How well do first-principles methods describe hcp Os?

### Bulk modulus
| source | value | notes |
|---|---|---|
| lab | 418 GPa | hcp |
| DFT-PBE | 400 GPa | calculated |
| r2SCANh | 450 GPa | calculated |
| PBE+D3 | 422 GPa | calculated |
| BEEF-vdW | 386 GPa | calculated |
| PBE0 | 460 GPa | calculated |
| OFR2 | 433 GPa | calculated |
| AM05 | 444 GPa | calculated |
| PET-MAD, Reuss's bound at 300 K, on a structure that the potential relaxed and DFT didn't | 341 GPa | calculated |
| DFT-HSE06 | 457 GPa | calculated |
| DFT-PBEsol | 444.1 GPa | calculated |
| DFT (LDA) | 451 GPa | calculated |
| vdW-DF3-opt2 | 416 GPa | calculated |
| DFT-r2SCAN | 431 GPa | calculated |
| PET-OMat, Reuss's bound at 300 K, on a structure that the potential relaxed and DFT didn't | 376 GPa | calculated |

### C66
| source | value | notes |
|---|---|---|
| lab | 268 GPa | single crystal |
| r2SCAN0 | 319 GPa | calculated |
| revPBE+D3 | 281 GPa | calculated |
| DFT-HSE06 | 295 GPa | calculated |
| DFT-PBEsol | 276 GPa | calculated |
| DFT (LDA) | 283 GPa | calculated |
| B3LYP | 252 GPa | calculated |
| OFR2 | 270 GPa | calculated |
| AM05 | 282 GPa | calculated |
| r2SCAN+D3 | 281 GPa | calculated |
| revPBE | 251 GPa | calculated |
| DFT-PBE | 256 GPa | calculated |
| HSE06+D3 | 318 GPa | calculated |
| PBE0 | 306 GPa | calculated |
| DFT-r2SCAN | 273 GPa | calculated |

### C12
| source | value | notes |
|---|---|---|
| lab | 229.9 GPa | single crystal, 300 K |
| DFT-PBEsol | 251.6 GPa | calculated |
| DFT (LDA) | 254 GPa | calculated |
| DFT-r2SCAN | 242 GPa | calculated |
| BLYP | 194 GPa | calculated |
| MACE-MPA-0 (machine-learned potential) | 223.8 GPa | calculated |
| r2SCAN+D3 | 245 GPa | calculated |
| r2SCANh | 246 GPa | calculated |
| RPBE | 213 GPa | calculated |
| DFT-HSE06 | 248 GPa | calculated |
| PBE0 | 243 GPa | calculated |
| DFT-PBE | 231.4 GPa | calculated |
| vdW-DF3-opt2 | 232 GPa | calculated |
| revPBE+D3 | 237 GPa | calculated |
| PET-OMAD-S (machine-learned potential) | 232.8 GPa | calculated |

### Band gap
| source | value | notes |
|---|---|---|
| lab | 0 eV | a metal, no gap |
| revTPSS | 0.00 eV | calculated |
| DFT-PBE | 0.00 eV | calculated |
| PBE+rVV10L | 0.00 eV | calculated |
| optB86b-vdW | 0.00 eV | calculated |
| SCAN | 0.00 eV | calculated |
| DFT (LDA) | 0.00 eV | calculated |
| PW91 | 0.00 eV | calculated |
| DFT-PBEsol | 0.00 eV | calculated |
| WC | 0.00 eV | calculated |
| r2SCAN+rVV10 | 0.00 eV | calculated |
| PBE+SOC | 0.00 eV | calculated |
| DFT-r2SCAN | 0.00 eV | calculated |
| revPBE | 0.00 eV | calculated |
| MS2 | 0.00 eV | calculated |

### Superconducting temperature
| source | value | notes |
|---|---|---|
| lab | 0.7 K | - |
| r2SCAN, by Allen and Dynes formula | 0.78 K | calculated |
| DFT-r2SCAN | 0.7 K | calculated |
| r2SCAN, by McMillan's formula | 0.77 K | calculated |
| PBEsol + SOC | 0.42 K | calculated |
| PBEsol + SOC, by McMillan's formula | 0.47 K | calculated |
| PBEsol + SOC, by Allen and Dynes formula | 0.47 K | calculated |

### Melting point
| source | value | notes |
|---|---|---|
| lab | 3300 K | hexagonal |
| lab | 3045 °C, or 3318 K | approximate |
| DFT-PBEsol | 3286 K | calculated |
| DFT-r2SCAN | 3084 K | calculated |